Simulation summary

RbFeTe2 (C2/c) by MACE-MPA-0 (machine-learned potential) → V/N 35 Å3/atom
BTe (P-3m1) by SevenNet-0+D3(BJ) (machine-learned potential) (remark: doubtful: it relaxed to a cell whose proportions differ from the given one's by over 8%) → V/N 19 Å3/atom
Cd2Sn2As3Sb (C2) by HSE → V/N 30 Å3/atom
ThCr2Si2-type SrCo2Si2 (I4/mmm) by GGA-PBEsol → V/N 16 Å3/atom
YCuOSe (P4/nmm), at 10 GPa by N12 → V/N 14 Å3/atom
Co6In2CN (Fm-3m) by DFT-LDA (remark: doubtful) → V/N 11 Å3/atom
KCaI2Br (P1) by PET-OMat-S (machine-learned potential) → V/N 44 Å3/atom
Be2ZnCdSe4 (Pc) by SevenNet-0 (machine-learned potential) → V/N 22 Å3/atom
InGa2Al3Sb6 (P3m1), +2% biaxial strain in the (11-20) plane by GGA-PBEsol → V/N 31 Å3/atom
Hg4S2SeTe (P3m1) by PET-OMat-S+D3(BJ) (machine-learned potential) → V/N 29 Å3/atom
half-Heusler LuPtBi (F-43m) by GGA-PBEsol → V/N 24 Å3/atom
K2Ag4BiAs (Pmm2) by PET-MAD-S 1.6 (machine-learned potential) → V/N 28 Å3/atom
LaLiOSe (P4/nmm) by SevenNet-l3i5 (machine-learned potential) → V/N 19 Å3/atom
CaF2-type CoSi2 by MS-B86bl → V/N 13 Å3/atom [experiment: volume 12.87 Å³/atom (diffraction)]
In3AlSb3As (Cm) by GGA-PBEsol → V/N 31 Å3/atom
CdZn4SSe4 (R3m) by PET-OMat-S (machine-learned potential) → V/N 24 Å3/atom